DFT results

Calculations on Cu₅Ni₂Ru [C2/m] with SCAN yield a theoretical band gap Eg of 0.00 eV.
Calculations on BeHgCdS3 [Imm2] with GGA-PBEsol yield a volume per atom of 21.0 Å3/atom.
With HSE, we obtain for GaIr₄La₂Ge₃ [P4̄m2] (with the lattice vectors of La₂Ir₄GaSi₃) a theoretical band gap Eg of 0.00 eV.
With r²SCAN, we obtain for Ga₂Au₃ [P3̄m1] a D(E) averaged from about 0.2 eV below to about 0.2 eV above EF of 0.284 states/eV per atom.
In the lab, ScSb (Fm-3m) shows a volume of 25.05 Å³/atom (diffraction). With SevenNet-0 (machine-learned potential), we obtain for ScSb [P63/mmc] (started as wurtzite) a volume per atom of 32.5 Å3/atom.
Calculations on Cd2Sn3O8 [C2/m] with r2SCAN-L (remark: doubtful) yield a harmonic average of the effective mass of holes over crystal directions of 3.281 m0.
Calculations on FeCuNaTeSe [P3m1] with PET-OMat-S (machine-learned potential) yield an E_form of -0.31 eV/atom.
Calculations on HfNa₂Cs₂Se₄ [C222] (with the lattice vectors of Cs₂Ag₂HfSe₄) with DD-PBE0 yield a theoretical minimum direct energy gap of 4.318 eV.
Calculations on O3-lithium chromite (-1.6% strain applied along the [0001] axis) with GGA-PBEsol (remark: not the ground state) yield an avg. transverse strain εT of 0.234 %.
When unstrained HgSe (zinc blende, F-43m) is measured, the electron mass is 0.03 m_e. Calculations on cinnabar-type mercury(II) selenide (shear strain of +3.6% between the [112̄0] and [11̄00] directions) with rev-vdW-DF2 yield an effective mass of electrons of 1.23 m0.
With LDA, we obtain for C₂H₆N₁₀S₂ [P1̄] a harmonic average of the effective mass of holes over crystal directions of 1.569 m0.
Calculations on NiPtCoRu₃ [P4mm] with WC yield a net spin moment of 0.19 μB per atom.
With r²SCAN, we obtain for BiRuO₃ [Pm3̄m] a volume per atom of 12.3 Å3/atom.
Calculations on Ni₆Ti₄ScMg [I4/mmm] (-2.4% strain applied along the [110] axis) with r²SCAN yield a theoretical band gap Eg of 0.00 eV.
With r²SCAN, we obtain for Au₂InSb [P4/mmm] a D(E) averaged from about 0.2 eV below to about 0.2 eV above EF of 0.370 states/eV per atom and an average vF of 11.15 10⁵ m/s.
As measured, B (amorphous) has a smallest direct gap of 2.08 eV (298 K, onset of direct absorption, tentative assignment, 0.37 um film, optical absorption). As measured, unstrained B (β-rhombohedral, R-3m) has a hole mass of 1.8 m_e. With HSE, we obtain for alpha-B [R-3m] (+1.6% biaxial strain in the (11-20) plane) a theoretical minimum direct energy gap of 2.478 eV, a harmonic average of the effective mass of holes over crystal directions of 0.278 m0, an E_strain of 6.351 meV atom⁻¹ and an average in-plane normal stress (+ tensile, − compressive) of 8.876 GPa.
With HSE, we obtain for CoYC [P4₂/mmc] (remark: doubtful) an E_form of -0.38 eV/atom.
With GGA-PBEsol, we obtain for AlPt₂Lu [Fm3̄m] a D(E) averaged from about 0.2 eV below to about 0.2 eV above EF of 0.425 states/eV per atom and an average vF of 8.171 10⁵ m/s.
Calculations on Mo₂AsN [Pmm2] with LDA yield a D(E) averaged from about 0.4 eV below to about 0.4 eV above EF of 0.620 states/eV per atom.
Calculations on ordered Sr₀.₅Ca₀.₅F₂ [P4/mmm] ((001) in-plane biaxial strain of -1%) with PET-OMAD-S (machine-learned potential) yield a volume per atom of 14.4 Å3/atom.
With QSGW, we obtain for Br [Cmce] a theoretical minimum direct energy gap of 4.343 eV.
Calculations on Sn₆S₂PoTe₃ [C2/m] (+2.25% strain applied along the [010] axis) with SOGGA yield an E_strain of 1.584 meV atom⁻¹ and a stress along the uniaxial loading direction (positive for tension) of 0.798 GPa.
With r2SCAN0, we obtain for C₆H₁₆CoN₁₀O₈ [P1̄] ((001) in-plane biaxial strain of +2.4%) a max. atomic spin moment ms of 2.796 Bohr magnetons.
With HSE, we obtain for Pb₃BeS₄ [I4̄2m] (remark: doubtful: it includes the strain energy of another functional's geometry) an E_form of -0.44 eV/atom.
With HSE, we obtain for ordered Mg₀.₂₅Cd₀.₇₅S₀.₅Se₀.₅ [R3m] an a-axis lattice constant of 3.899 angstrom, a unit cell dimension c of 38.25 angstrom, a ρ of 5.774 g/cm^3, a mean nearest-neighbour distance of 2.735 angstrom, a minimum first-shell distance around Mg of 2.656 angstrom and a largest Mg–ligand distance in the first coordination shell of 2.741 angstrom.
Calculations on ordered TaCoGe₀.₅Si₀.₅ [Pmc2₁] with r²SCAN yield an E_form of -0.53 eV/atom.
With LAK, we obtain for Nb₂V₃ [R3̄m] a D(E) averaged from about 0.2 eV below to about 0.2 eV above EF of 1.585 states/eV per atom.
Calculations on AlFe₇ [Fm3̄m] with PET-OMat-S (machine-learned potential) (remark: without LO-TO splitting) yield a highest Γ-point phonon frequency of 367 cm-1.
With rVV10, we obtain for C₄H₁₂P₁₀S₈ [P1̄] (under 1 GPa pressure) a largest P–ligand distance in the first coordination shell of 2.224 angstrom and a relative volume change of -5.827 %.
Calculations on Pb₂CN₂Cl₂ [C2/m] with r²SCAN yield an E_form of -0.64 eV/atom.
Calculations on Ga₅InAsSb₅ [P3m1] with B1WC yield a theoretical minimum direct energy gap of 0.816 eV.
Calculations on Mg3BN3 [P4/mmm] (+1.5% biaxial strain in the (100) plane) with HSE yield a theoretical minimum direct energy gap of 1.530 eV, an E_strain of 4.709 meV atom⁻¹ and an average in-plane normal stress (+ tensile, − compressive) of 4.852 GPa.